Computed values

formula, space group, system, lab value, functional, remark, result
tetragonal WPtAu, P4/nmm, -, -, EAM (force field), doubtful: it relaxed to a cell whose proportions differ from the given one's by over 8%; without LO-TO splitting, highest zone-center phonon 168 cm⁻¹
SrInGa, P3m1, -, -, PET-MAD-S 1.6 (machine-learned potential), doubtful: it relaxed to a cell whose proportions differ from the given one's by over 8%, volume 29 Å³ per atom
NbPt3, Pm-3m, -, NbPt3 (P21/m): volume = 15.35 Å³/atom (diffraction), N12, -, volume 16 Å³ per atom
tetragonal BaMn2Bi2O, P4/mmm, -, -, DFT-PBEsol, -, bulk modulus 57 GPa
tetragonal MnIn, P4/mmm, -, -, MACE-MPA-0 (machine-learned potential), -, volume 18 Å³ per atom
orthorhombic ZrIrRhNi, Pmmm, -, -, SevenNet-l3i5 (machine-learned potential), -, bulk modulus 191 GPa
rhombohedral PtMn, R-3m, -, PtMn (P4/mmm): volume = 14.66 Å³/atom (diffraction), DFT-PBEsol, not the ground state; doubtful, volume 13 Å³ per atom
tetragonal ordered ZnS0.5Se0.5, P-4m2, biaxially strained by +0.8% in the (001) plane, -, DFT-PBEsol, -, static dielectric constant 10
orthorhombic TaSiP2, Amm2, -, -, DFT-r2SCAN, -, formation energy -0.3 eV per atom
orthorhombic K2AuAs, Cmcm, -, -, PET-MAD-S 1.6 (machine-learned potential), -, volume 29 Å³ per atom
tetragonal LaEr2In, P4/mmm, -, -, LDA (VWN), -, spin polarisation near the Fermi level -85.75 %; largest spin moment on one atom 2.402 μB
rhombohedral Sc6YGaO12, R-3, -, -, DFT-HSE06, without LO-TO splitting, highest zone-center phonon 658 cm⁻¹
rhombohedral EuOH, R-3m, -, -, DFT-r2SCAN, -, volume 14 Å³ per atom
rhombohedral Cd4ZnS4Se, R3m, "+3.6% biaxial strain in (0001), no Poisson relaxation", -, r²SCAN+D3(BJ), -, calculated smallest direct gap 1.329 eV
orthorhombic Rb2Li4PSb, Pmm2, -, -, PBEsol+D4, -, bulk modulus 20 GPa
rhombohedral BaAu2Sn, R-3m, -, -, SevenNet-0 (machine-learned potential), -, lowest optical phonon at the zone centre (negative if imaginary) 50.11 cm⁻¹
tetragonal Ir5Rh3, P4/mmm, -, -, PBEsol+SOC, -, calculated band gap 0.0 eV
rhombohedral Mg2CdZn2Te5, R3m, -, -, MS0, -, volume 32 Å³ per atom
rhombohedral BaSbO3, R-3, "-2.25% biaxial strain in (11-20), no Poisson relaxation", "unstrained BaSbO3 (breathing-distorted cubic perovskite, Fm-3m): smallest direct gap = 2.54 eV (powder, 300 K, diffuse reflectance spectroscopy)", evGW@r²SCAN, -, calculated band gap 1.9 eV
MgYPdAg, F-43m, -, -, DFT-r2SCAN, -, density 6.798 g/cm³; mean distance to the nearest neighbour 2.962 Å; lattice constant a 6.840 Å; mean distance from the Ag site to its 8 nearest neighbours 2.962 Å
tetragonal YScIn2N4, P4/mmm, -, -, DFT-HSE06, -, elastic constant C33 313.1 GPa; elastic constant C44 134.9 GPa; Poisson's ratio (Hill average) 0.232; longitudinal speed of sound in a polycrystal 7.168 km/s; transverse speed of sound in a polycrystal 4.235 km/s; elastic Debye temperature 597.3 K
Sc3CoPd2Ag3Zn3, Imm2, -, -, PET-OMat-S (machine-learned potential), -, shear modulus (Hill average) 16.22 GPa; Young's modulus (Hill average) 46.15 GPa; highest zone-centre vibration of the computed cell 229.1 cm⁻¹; energy of mixing from ScPdAgZn and ScCoAgZn in the F-43m structure -6.030 meV/atom; Poisson's ratio (Hill average) 0.423; longitudinal speed of sound in a polycrystal 3.963 km/s
orthorhombic MgZn2SSe2, Imm2, -, -, DFT-PBEsol, -, volume 22 Å³ per atom
rhombohedral Hg4SSeTe2, R3m, -, -, DFT-r2SCAN, -, lowest optical phonon at the zone centre (negative if imaginary) 14.69 cm⁻¹